Simulation summary

formula, symmetry, system, expt., method, remark, result
Hf6TlGaN, "F-43m, No. 216", -, -, HSE12s, -, density of states within about 0.2 eV of the Fermi level 0.641 states/eV per atom
NiFe3O6, "Cmmm, No. 65", -, -, PBEsol+SOC, -, "density of states within about 0.2 eV of the Fermi level 0.816 states/eV per atom; largest spin moment on one atom 3.251 μB; largest orbital moment on one atom, in size 0.114 μB"
NbMo5, "P-3m1, No. 164", -, -, MS2, -, density of states within about 0.2 eV of the Fermi level 0.510 states/eV per atom
ZrV2N, "Cmmm, No. 65", -, -, HSE03, -, density of states within about 0.2 eV of the Fermi level 0.682 states/eV per atom; mean Fermi velocity 3.651 10⁵ m/s
Cs2Sc2Bi2S, "I4/mmm, No. 139", -, -, HSE06, -, density of states within about 0.2 eV of the Fermi level 0.193 states/eV per atom
Nb3W5, "Im-3m, No. 229", -2.4% biaxial strain in the (001) plane, -, r2SCAN, -, "density of states within about 0.2 eV of the Fermi level 0.443 states/eV per atom; energy relative to the unstrained cell 28.47 meV/atom; mean in-plane stress, positive in tension -11.72 GPa"
AgNi3Cu3Al, "R3m, No. 160", -, -, HSE06, -, density of states within about 0.2 eV of the Fermi level 0.341 states/eV per atom
InPd6Te, "P4/mmm, No. 123", -, -, optB86b-vdW, -, density of states within about 0.2 eV of the Fermi level 0.535 states/eV per atom
Ni3Au2CuSn2, Pm, -, -, vdW-DF-cx, -, density of states within about 0.2 eV of the Fermi level 0.553 states/eV per atom
Rh3Pt4, Immm, -, -, optB88-vdW, -, density of states within about 0.2 eV of the Fermi level 1.822 states/eV per atom
Ta5Mn4Ni, P4/mmm, at 8 GPa, -, LDA, -, density of states within about 0.2 eV of the Fermi level 0.579 states/eV per atom
Cu (copper), -, -, "shear modulus = 46 GPa (99.90% pure), Young's modulus = 117 GPa (hard temper), C11 = 168.4 GPa (single crystal, 300 K), C12 = 121 GPa (fcc, single crystal, 298 K)", PBEsol, -, density of states within about 0.2 eV of the Fermi level 0.296 states/eV per atom; mean Fermi velocity 10.98 10⁵ m/s; shear modulus (Hill average) 58.90 GPa; Young's modulus (Hill average) 158.0 GPa; elastic constant C11 205.9 GPa; elastic constant C12 145.9 GPa
Ag6Pd, "R-3, No. 148", -, -, LDA, -, density of states within about 0.2 eV of the Fermi level 0.295 states/eV per atom; shear modulus (Hill average) 42.52 GPa; Young's modulus (Hill average) 116.5 GPa; elastic constant C11 225.9 GPa; elastic constant C12 121.5 GPa; elastic constant C13 101.0 GPa
CdBi2O6, "P-31m, No. 162", -, -, LDA, -, density of states within about 0.2 eV of the Fermi level 0.307 states/eV per atom
TiNi4Ag, "F-43m, No. 216", at 10 GPa, -, vdW-DF3-opt2, -, density of states within about 0.2 eV of the Fermi level 0.643 states/eV per atom
Al5N3Sb2, "I4/mmm, No. 139", -, -, vdW-DF-cx, doubtful, density of states within about 0.2 eV of the Fermi level 0.365 states/eV per atom